DFT results

At the PBEsol level, V2TaSi6 [C222] (+3% biaxial strain in the (001) plane, other dimensions held) shows a N(E) within ~0.2 eV of EF of 0.475 states/eV per atom, a strain energy of 30.47 meV atom⁻¹ and an average in-plane normal stress (+ tensile, − compressive) of 11.59 GPa.
According to HSE06, Co2YB2 [I4/mmm] (on the lattice of YCo2P2) has a N(E) within ~0.2 eV of EF of 0.246 states/eV per atom.
According to HSE06, NbYN2 [P-6m2] has a theoretical energy gap of 0.0 eV.
In the lab, unstrained SnS2 (P-3m1) shows a smallest direct gap of 2.88 eV (optical measurement). According to PBEsol+D3, 4H-SnS2 [P63mc] (-2% uniaxial strain along [11-20]) has a theoretical Eg^dir of 1.649 eV.